Simulation summary

| Compound | Symmetry | System | Theory | Remark | Volume [Å³ per atom] | expt. |
|---|---|---|---|---|---|---|
| orthorhombic GaCo3 | Cmcm, No. 63 | no spin | DFT-PBEsol | - | 10.9 | - |
| trigonal Sn6GeSi5 | P3m1, No. 156 | +1.5% biaxial strain in the (11-20) plane | DFT-PBEsol | - | 27.5 | - |
| trigonal Bi4Cu2Mg2Ba3 | P-3m1, No. 164 | - | DFT-HSE06 | - | 32.3 | - |
| tetragonal AuV8 | I4/mmm, No. 139 | - | DFT-PBEsol | - | 13.4 | - |
| CuCoSnSe4 | Imma | - | DFT-PBEsol | - | 20.3 | - |
| post-perovskite MgGeO3 | Cmcm, No. 63 | -0.5% biaxial strain in the (001) plane | DFT-r2SCAN | - | 9.0 | unstrained MgGeO3 (C2/c): volume = 10.88 Å³/atom (293 K, diffraction) |
| rhombohedral TiV4C5 | R-3m, No. 166 | -2% biaxial strain in the (0001) plane | r²SCAN+D3(BJ) | - | 8.8 | - |
| orthorhombic Bi9Cd4Sr9 | Pbam, No. 55 | - | MACE-MPA-0 (machine-learned potential) | - | 35.6 | - |
| α-MnMoO4-type VCrO4 | - | at 3 GPa | DFT-PBEsol | - | 11.3 | VCrO4 (C2/m) at ambient pressure: volume = 11.66 Å³/atom (293 K, diffraction) |
| trigonal Al5Ga3N7Sb | P3m1, No. 156 | - | vdW-DF2 | - | 13.9 | - |
| A15 SnTa3 | - | - | DFT-PBEsol | - | 18.2 | volume = 18.36 Å³/atom (diffraction) |
| SbSe2 | C2/m | +3% biaxial strain in the (001) plane | r²SCAN+D3(BJ) | - | 29.5 | - |
| tetragonal Ga4NiMn | P4/mmm, No. 123 | - | BEEF-vdW | - | 15.3 | - |
| rhombohedral In4AgPt2 | R-3m, No. 166 | - | DFT (LDA) | - | 21.1 | - |
| monoclinic CdCa2O2I2 | C2/m, No. 12 | - | SevenNet-0 (machine-learned potential) | - | 24.9 | - |
| trigonal AgScSe2 | P-3m1, No. 164 | +0.75% biaxial strain in the (10-10) plane | mBEEF | - | 22.3 | - |
| SrB2PtO6 | R-3 | - | DFT-HSE06 | - | 11.5 | - |
| Gd2S3-type Y2O3 | - | - | DFT-PBEsol | - | 12.5 | Y2O3 (Ia-3): volume = 15.07 Å³/atom (298 K, diffraction) |
| rhombohedral NiNb7 | R-3m, No. 166 | -0.5% uniaxial strain along [11-20] | DFT-PBEsol | - | 16.6 | - |
| monoclinic SnGa2Y3Ge | Cm, No. 8 | - | r²SCAN+SOC | - | 23.4 | - |
| orthorhombic AuSn3Nb8C4 | Imm2, No. 44 | at 6 GPa | DFT-PBEsol | - | 14.9 | - |
| trigonal Cr3Ta2C2N3 | P3m1, No. 156 | -0.75% biaxial strain in the (0001) plane | DFT-PBEsol | - | 9.1 | - |
| rock-salt LaN | Fm-3m, No. 225 | at 9 GPa | revPBE0 | doubtful: the result may have an error that comes from the set-up or the analysis | 17.8 | LaN (Fm-3m) at ambient pressure: volume = 18.30 Å³/atom (diffraction) |
| CsCl-type SrO | - | at 20 GPa | DFT (LDA) | - | 12.3 | SrO (Fm-3m) at ambient pressure: volume = 17.19 Å³/atom (298 K, diffraction) |
| monoclinic Sn2Cd2AsSb3 | C2, No. 5 | -2.25% biaxial strain in the (100) plane | DFT-r2SCAN | - | 32.6 | - |
| monoclinic W2Al2O7 | C2/m, No. 12 | at 5 GPa | DFT-r2SCAN | - | 10.7 | - |
| monoclinic Cr3Mo2C2 | C2/m, No. 12 | +1.2% uniaxial strain along [100] | SevenNet-l3i5 (machine-learned potential) | - | 10.6 | - |
| tetragonal Ni4Pt3Mn | P4/mmm, No. 123 | -1% biaxial strain in the (001) plane | DFT-r2SCAN | not the ground state | 12.9 | - |
| tetragonal SnHgCu2Te4 | I-42m, No. 121 | - | PET-MAD-S 1.6+D3(BJ) (machine-learned potential) | - | 29.8 | - |
| hexagonal Al3Fe2RhHf3 | P-62m, No. 189 | - | DFT-r2SCAN | - | 15.8 | - |
| monoclinic Sb4S2Se3Te | Pm, No. 6 | - | rev-vdW-DF2 | - | 27.8 | - |
| orthorhombic PbAu2Ag | Cmc21, No. 36 | -0.75% biaxial strain in the (100) plane | MACE-MPA-0 (machine-learned potential) | - | 21.8 | - |